Calculated properties

orthorhombic ZnNi<sub>2</sub>O<sub>4</sub> [Imma, No. 74], -2.25% uniaxial strain along [100] by GGA-PBE → average volume per atom 10.1 Å³ per atom
Sr2OCl2 [Cmmm] by r²SCAN → average volume per atom 24.1 Å³ per atom
wurtzite BeO [P63mc], +3.6% biaxial strain in the (0001) plane by Tersoff (force field) → average volume per atom 7.9 Å³ per atom; vs measured: unstrained BeO (P63mc): volume = 6.90 Å³/atom (diffraction)
triclinic silver lead pyrophosphate [P-1, No. 2], -3% uniaxial strain along [100] by SevenNet-l3i5 (machine-learned potential) → average volume per atom 14.7 Å³ per atom; vs measured: unstrained Ag2PbP2O7 (P-1): volume = 14.17 Å³/atom (diffraction)